Computed values

As measured, unstrained Ta2O5 (phase not stated) has a band gap of 3.9 eV.
Task: estimate the optB88-vdW result for orthorhombic tantala [Cmmm, #65] (+1% biaxial strain in the (100) plane).
Answer: calculated energy gap 2.21 eV

Q: What does PBEsol give for β-LiPb [Pm-3m, #221] (remark: without LO-TO splitting)?
A: The highest phonon wavenumber at q = 0 (without LO–TO splitting) is 258 1/cm.

Task: estimate the rigid-ion Morse (force field) result for tetragonal strontium zirconium tin oxide (Sr2ZrSnO6) [I4/m, #87] (remark: without LO-TO splitting).
Answer: highest phonon wavenumber at q = 0 (without LO–TO splitting) 903 1/cm

Q: What does optB88-vdW give for WMoTe4 [P21/m] (remark: doubtful: it includes the strain energy of another functional's geometry)?
A: The formation energy is -0.03 eV atom⁻¹.

Task: estimate the vdW-DF2 result for Cd3S2Se [Cm].
Answer: hole effective mass m_h* harmonically averaged over directions 0.215 m_e

Q: What does PBE give for rhombohedral NbCu intermetallic [R-3m, #166]?
A: The cell volume per atom is 15.6 Å³/atom.

Task: estimate the SevenNet-0 (machine-learned potential) result for hexagonal Ru6BSi2 [P-62m, #189].
Answer: bulk modulus B_0 213 GPa

Q: What does LDA give for rhombohedral BiSbTe3 [R3m, #160] (remark: doubtful: the gap is so narrow that the bands may be crossed or inverted)?
A: The calculated energy gap is 0.02 eV.

Q: What does PBEsol give for orthorhombic silver sulphide [Cmcm, #63] (-1.5% biaxial strain in the (001) plane) (remark: without LO-TO splitting)?
A: The highest phonon wavenumber at q = 0 (without LO–TO splitting) is 295 1/cm.

Q: What does PBEsol give for SrTiNi2As2 [R3m] (on the lattice of SrTiNi2Sb2)?
A: The density of states within about 0.2 eV of the Fermi energy is 0.334 states/eV per atom.

Task: estimate the rVV10 result for hcp aluminum (+1% biaxial strain in the (0001) plane, other dimensions held).
Answer: density of states within about 0.2 eV of the Fermi energy 0.430 states/eV per atom, Fermi-surface average of v_F 14.76 10⁵ m/s, strain-induced change in total energy 1.992 meV/atom and average in-plane normal stress (+ tensile, − compressive) 1.874 GPa

Q: What does PBEsol give for a sheet of MoS2 (-1.5% uniaxial strain along a shortest lattice vector)?
A: The IP is 5.88 eV.

Task: estimate the GLLB-SC result for TiSiC2 [P63mc] (-4.5% uniaxial strain along [1-100], other dimensions held).
Answer: hole effective mass m_h* harmonically averaged over directions 0.637 m_e

Q: What does MACE-MPA-0 (machine-learned potential) give for TaNbAl6 [C2/m] (at 4 GPa)?
A: The cell volume per atom is 15.0 Å³/atom.

Task: estimate the r2SCAN+rVV10 result for monoclinic Pb8SSe4Te3 [Pm, #6].
Answer: ⟨d_NN⟩ (Pb site, 3-fold coordination) 3.041 Å

Task: estimate the PBEsol result for trigonal Ga2NAs [P3m1, #156].
Answer: cell volume per atom 16.6 Å³/atom

Task: estimate the PBEsol result for InGaPSb [R3m] (+0.75% uniaxial strain along [0001]).
Answer: mean transverse normal strain -0.216 %

When AlN (hexagonal, P63mc) is measured, a = 3.111, c = 4.974 Å (ceramic, after sintering at 4.95 GPa and 1700 C, X-ray diffraction). When unstrained AlN (hexagonal, P63mc) is measured, the density is 3.26 g/cm³ (theoretical).
Task: estimate the PBE result for aluminum nitride (-1% uniaxial strain along [0001]).
Answer: cell parameter a 3.135 Å, c-axis length 4.966 Å, D_calc 3.220 g/cc, mean nearest-neighbour (NN) spacing 1.900 Å, shortest Al–X distance (X in the first shell) 1.900 Å and longest center-to-vertex distance in the Al coordination polyhedron 1.906 Å

When unstrained Sr2TiO4 (I4/mmm) is measured, the volume is 13.58 Å³/atom (diffraction).
Task: estimate the PBE result for Ruddlesden-Popper strontium orthotitanate (+1% biaxial strain in the (110) plane).
Answer: cell volume per atom 14.1 Å³/atom

Task: estimate the PBE result for orthorhombic MnFe2Ru2Ni7 intermetallic [Pmmm, #47].
Answer: total magnetic moment per atom 0.95 Bohr magnetons per atom

Task: estimate the PET-OMat-S (machine-learned potential) result for monoclinic Nb3Co3SnGeSi2 [Pm, #6].
Answer: bulk modulus B_0 154 GPa

Task: estimate the LDA result for MgZnTe2 [R-3m].
Answer: Fermi-surface average of v_F 4.513 10⁵ m/s

In experiments on GaAs (zincblende, F-43m), the bulk modulus is 75.4 GPa.
Q: What does GFN1-xTB (tight binding) give for hexagonal gallium(III) arsenide [P63/mmc, #194]?
A: The bulk modulus B_0 is 65 GPa.

Task: estimate the PET-MAD-S 1.6 (machine-learned potential) result for orthorhombic NbW intermetallic [Cmmm, #65].
Answer: cell volume per atom 16.9 Å³/atom